Calculated properties

With DFT (HSE06), we obtain for Rb3Mn2F7 [I4/mmm] a HSE06 starting-point band gap for G0W0 of 5.14 eV.
Calculations on the (101) surface of tetragonal PdO [P42/mmc] with r2SCAN yield a surface energy per unit area of 1.13 J/m².
With G₀W₀@HSE06, we obtain for Hg1 Mg1 S4 Zn2 [I-42m] a minimum direct G0W0 band gap (HSE06 starting point) of 3.30 eV and a smallest vertical gap relative to the band gap E$_g$, both from HSE06-based G₀W₀ of 0.00 eV.
With r²SCAN+rVV10, we obtain for AcBi3S6 [P21/m] a net magnetization of 0.00 μ_B/atom.
With r2SCAN, we obtain for FeCo3 [Pm-3m] a mass density of 8.73 g cm⁻³, an E$_{hull}$ (compound itself excluded from the hull) of 97 meV/atom, an atomisation energy per atom of 4.72 eV atom⁻¹ and a DOS at E$_F$ of 0.54 per eV per atom.
Calculations on Ga1 Li2 Pd1 [F-43m] with r²SCAN+rVV10 yield a mean atomic volume of 13.7 Å³/atom.
Calculations on chalcopyrite CdSnP$_2$ [I-42d] with HSE06 yield a net magnetization of 0.00 μ_B/atom.
Calculations on Mg4Rh3Au [I4/mmm] with r2SCAN yield a ΔE for loss of Mg(s) of 0.85 eV per Mg atom and a first-step mass loss due to Mg release of 2.7 %.
With HSE06, we obtain for B2 C6 Ca1 [Fmm2] a calculated E$_g$ of 1.02 eV.
With r2SCAN, we obtain for the (110) surface of Pt12Si5 [I4/m] a surface energy per unit area of 1.28 J/m².
Calculations on Br3 Rb1 V1 [P6$_3$/mmc] with r2SCAN yield a mean atomic volume of 30.4 Å³/atom. As measured, it has a volume of 29.85 Å³/atom (diffraction).
Calculations on CaNi4O8 [R-3m] with PBEsol+DMFT at 600 K yield a magnetic-ion contribution to the states at the poorer edge of the DMFT gap (0 if there is no gap or a wide band sets it) of 0.00 %.